1. wurtzite GaN [P63mc], +1.2% uniaxial strain along [11-20]: GFN1-xTB (tight binding) volume 13.0 Å³/atom; vs measured: unstrained GaN (P63mc): volume = 11.52 Å³/atom (diffraction)
2. TaVAsP [Imm2]: DFT-PBEsol density of states within about 0.2 eV of the Fermi energy 0.208 states/eV per atom, Fermi velocity averaged over the Fermi surface 2.743 10⁵ m/s, polycrystalline shear modulus in the Voigt-Reuss-Hill approximation 108.9 GPa, aggregate Young's modulus Y (VRH) 274.5 GPa, VRH Poisson's ratio 0.260, longitudinal acoustic velocity (polycrystalline average) 5.989 km/s
3. Mg$_{5}$VO$_{6}$ [C2/m]: r²SCAN+rVV10 highest spin moment of any atom 2.366 μ_B
4. TaCuZn$_{2}$ [P4/mmm]: HISS (remark: without LO-TO splitting) maximum zone-center phonon frequency (no LO-TO splitting) 221 1/cm